Calculated properties

compound	space group	case	functional	remark	result	measured
CuAu-type InGaAs2	-	temperature: 300	HSE06	-	lattice thermal conductivity along the c axis at 300 K (BTE, HSE06) 19.73 W m⁻¹ K⁻¹	In0.5Ga0.5As (alloy, F-43m): thermal conductivity = 0.05 W/(cm K) (polycrystal, lattice part, minimum of the alloy series)
Au1 Ba1 O2	C2/m, no. 12	-	an optimally tuned hybrid (PBE-based, with a spin-orbit correction)	-	excess of the minimum direct energy gap over Eg as predicted by the optimally tuned hybrid 0.25 eV	-
PbGeO3	R-3	-	r2SCAN+rVV10	-	calculated energy band gap 3.24 eV	PbGeO3 (phase not stated): optical gap = 3.94 eV (powder, nanostructure, flower-like microstructures of nanorods 100-300 nm wide, optical absorption edge)
Zr2GaN	P63/mmc	-	r²SCAN	-	r2SCAN electron-phonon resistivity at 300 K in the lowest-resistivity direction, including any SOC correction 27.92 μΩ·cm	-
Ca5 Cd1 O6	C2/m, no. 12	temperature: 300	Boltzmann equation in r2SCAN	-	mean κ_lat at T = 300 K obtained by solving the phonon Boltzmann equation with r2SCAN force constants 8.05 W m⁻¹ K⁻¹; r2SCAN phonon thermal conductivity κph in the direction of poorest heat conduction at 300 K 7.06 W m⁻¹ K⁻¹; lattice thermal conductivity anisotropy ratio κ_max/κ_min at 300 K (BTE, r2SCAN) 1.32; mean relative spectral width of the phonon modes at 300 K from Boltzmann transport theory at the r²SCAN level 1.87 %	-
Fe2 S4 Sn1	Pnma, no. 62	element: Fe	r2SCAN+U+V (U and V by linear response)	-	band gap calculated with r²SCAN+U+V 1.72 eV	-
hexagonal La2O2S	-	-	an optimally tuned hybrid (PBE-based)	-	tuned short-range Fock exchange fraction α 31.4 %; position variance ⟨r²⟩ − ⟨r⟩² of the tuning Wannier function 2.39 Å²	-
ZnTi5N6	C2/m	-	r2SCAN, at 300 K with vibrations	-	vibrationally corrected r²SCAN volume at 300 K 9.66 Å³/atom	-
Cs3VF8	P63mc	-	r2SCAN+U, of the electrons alone, at long wavelengths	-	linear birefringence 0.021; n 1.580	-
O6 Pb1 Ti2	Pbcn, no. 60	temperature: 300, grain: 20	r²SCAN	-	κph ∥ c (300 K, BTE, r2SCAN) 4.53 W m⁻¹ K⁻¹	-
Sc2SbP	P63/mmc	-	r2SCAN+rVV10	-	V/N 21.8 Å³/atom	-
As2 Mg2 O8 Sr1	R-3, no. 148	-	r²SCAN	-	r2SCAN electronic dielectric constant 3.01	-
soda niter (NaNO3)	-	-	r²SCAN	-	bulk modulus K 32 GPa	bulk modulus = 26.7 GPa
In1 N2 Sc3	P63/mmc, no. 194	-	phonons alone in r2SCAN, at 300 K	-	electron mean free path λ at 300 K (r2SCAN, with any SOC correction) 9.8 nm; r2SCAN electron-phonon resistivity at 300 K, SOC-corrected where applicable 17.52 μΩ·cm	-
Cu10 In7	C2/m, no. 12	(20-1) face	r²SCAN	-	surface energy σ 1.13 J/m^2	-
Ac2 Ge1 O5	Pnma, no. 62	-	r²SCAN	-	ρ 9.22 g/cm³; energy relative to the most stable decomposition products 102 meV per atom; cohesive energy (E_coh) 6.16 eV/atom	-
Al1 Ca2 Pd3	R-3m, no. 166	(0001) face	r²SCAN	-	E_vac − EF 2.79 eV	-
Ag1 Cu7	Pmmm, no. 47	-	r²SCAN	-	electron–phonon coupling constant times mean square phonon energy (r2SCAN, including any spin–orbit correction) 49 meV²; ω_log (r2SCAN, with any SOC correction) 16.6 meV	-
Al2 O7 Si2	C2/c, no. 15	-	r2SCAN+rVV10	-	highest AO figure of merit for longitudinal acoustic waves 0.39 10⁻¹⁵ s³/kg; highest value of the Brillouin figure n⁷p²/(ρv) 22.0 10⁻⁹ m² s/kg; pressure derivative of the average refractive index (dn/dP) 1.22 10⁻³ per GPa; highest photoelastic stress coefficient 2.32 per TPa	-
Er1 I6 Li3	C2, no. 5	-	r2SCAN+rVV10	without LO-TO splitting	highest optical phonon frequency at Γ 255 cm^-1	-
Ag2 As1 Cu1 Te4	I-42m, no. 121	-	r2SCAN+rVV10	-	bulk modulus K 52 GPa	-
Ba3CdTa2O9	P-3m1	-	r2SCANh	-	V/N 14.4 Å³/atom	-
In3 N4 Y1	Cm, no. 8	-	r²SCAN	-	r2SCAN-BTE κl ∥ a at 300 K 44.08 W m⁻¹ K⁻¹; lattice contribution to the thermal conductivity along b at 300 K (Boltzmann transport, r2SCAN meta-GGA) 54.56 W m⁻¹ K⁻¹; κph ∥ c (300 K, BTE, r2SCAN) 39.58 W m⁻¹ K⁻¹; phonon mean free path at which the normalized cumulative κL reaches 0.5 (BTE with r2SCAN, T = 300 K) 104.1 nm; direction-averaged phonon thermal conductivity of the isotopically pure crystal at 300 K from the Boltzmann transport equation with r2SCAN 45.94 W m⁻¹ K⁻¹; 4-phonon to total scattering rate ratio for heat-carrying modes (phonon BTE, r2SCAN, 300 K) 6.0 %	-
cubic Sc3In	-	-	r²SCAN	-	largest site-resolved magnetic moment 0.48 μ_B; magnetic polarization J 0.24 T; energy change from FM to the most stable non-FM ordering 11 meV per magnetic atom	Sc3In (P63/mmc): ordered moment = 0.051 μB (for Sc, magnetisation), saturation moment per atom = 0.05 μB
Nb5 W3	R-3m, no. 166	(0001) face	r²SCAN	-	surface energy σ 2.71 J/m^2	-
LaMoO4	C2/c	-	HSE06, on the structure from r2SCAN+U, of the electrons alone, at long wavelengths	-	linear birefringence 0.124; n 2.153	-
P3 Se1 Y4	I4/mmm, no. 139	-	r²SCAN	-	electron–phonon coupling constant times mean square phonon energy (r2SCAN, including any spin–orbit correction) 122 meV²; ω_log (r2SCAN, with any SOC correction) 22.6 meV; defect-free depairing current density jdp 0.00 MA/cm²	-
Ba1 S2 Zn1	Pnma, no. 62	-	r2SCAN+rVV10	-	G 28 GPa; Young modulus 72 GPa	-
Na2N2F	R-3m	-	r²SCAN	-	ρ 2.43 g/cm³; energy relative to the most stable decomposition products 20 meV per atom; cohesive energy (E_coh) 3.77 eV/atom; D(EF) 0.39 per eV per atom	-
Ca1 Mn1 Se2	P-4m2, no. 115	-	r2SCAN+DMFT at 600 K with no U on the anions, paramagnetic, at long wavelengths	-	long-wavelength refractive index from DMFT 2.12	-
Ge1 La2 Rh2	C2/c, no. 15	-	PBEsol	-	room-temperature resistivity 142.0 μΩ·cm	-
Fe5 Mn5 Si6	Amm2, no. 38	(001) face	r²SCAN	-	surface energy σ 2.02 J/m^2	-